C24H20N4 (I-42m): theory against experiment

Volume: experiment: 9.42 Å³/atom (120 K, diffraction) | calculated: r2SCAN+rVV10 9.13 Å³/atom